PBE+D3(BJ) predicts that a free-standing 2D crystal of ordered InSe0.75S0.25 (C2/m, #12) (2L) has a m_e* of 0.18 m₀.
DFT (LDA) predicts that the lead tin iodide PbSnI4 (P2/m, #10) has a m_e* of 0.29 m₀.
DFT-PBE gives the indium aluminum gallium oxide InAlGa2O6 (R3, #146) a m_e* of 0.24 m₀.
DFT-r2SCAN gives Ba2ZrTiO6 (P4mm) a m_e* of 0.68 m₀.
DFT-r2SCAN gives TiV2WO10 (Pmn21) (remark: doubtful) a m_e* of 1.72 m₀.
DFT-PBEsol predicts that the lithium silver copper antimonide Li4AgCuSb2 (R3m, #160) (remark: doubtful) has a m_e* of 0.06 m₀.
DFT-PBE predicts that LaYNb2O8 (C2) (remark: doubtful) has a m_e* of 1.31 m₀.
PBE+D3(BJ) predicts that SnGeS2Se2 (Pm) (remark: doubtful: the gap is so narrow that the bands may be inverted) has a m_e* of 0.40 m₀.
DFT-PBEsol gives Na6Mn2C2AsPO14 (Pm, #6) a m_e* of 0.56 m₀.
DFT-PBE predicts that ordered In0.5Ga0.5P (Cm, #8) (remark: doubtful) has a m_e* of 0.22 m₀. Experiment gives In0.5Ga0.5P (alloy, F-43m) an electron mass of 0.092 m_e (film, optically detected cyclotron resonance).
DFT (LDA) gives a sheet of B2O3 (R-3c) (3 layers) a m_e* of 0.54 m₀.
DFT-PBEsol gives Ge3N4 (I-43d, #220) a m_e* of 0.21 m₀.
GLLB-SC predicts that FeC2N2Te2 (C2/m, #12) (remark: doubtful) has a m_e* of 0.58 m₀.
DFT-r2SCAN predicts that SnGeTi2O8 (P3, #143) (remark: doubtful) has a m_e* of 1.71 m₀.
SCAN gives Li4ZnCdCl8 (F-43m) a m_e* of 0.43 m₀.
DFT (LDA) predicts that In4Al2Ga2S3Se5 (Pm) has a m_e* of 0.12 m₀.
DFT-PBE predicts that the scandium aluminum nitride Sc2AlN3 (C2/m, #12) (remark: doubtful) has a m_e* of 0.32 m₀.
DFT-PBE gives ordered Sc0.6Al0.4N (Immm, #71) (remark: doubtful) a m_e* of 0.37 m₀.
PBEsol+D3(BJ) gives MgCd3Hg2Zn2Te8 (C2, #5) a m_e* of 0.07 m₀.
DFT-r2SCAN predicts that the yttrium scandium niobium oxide YScNb2O8 (P2, #3) (remark: doubtful) has a m_e* of 2.21 m₀.
PBE+D3(BJ) gives MoSeTe (Cm, #8) (remark: doubtful) a m_e* of 0.54 m₀.
DFT-PBE predicts that InGa5P3As3 (P31m, #157) has a m_e* of 0.05 m₀.
SCAN predicts that the hafnium tin carbide HfSn5C6 (P31m, #157) has a m_e* of 0.21 m₀.
DFT-r2SCAN gives Ca2CdC3N6 (C2/m) a m_e* of 0.86 m₀.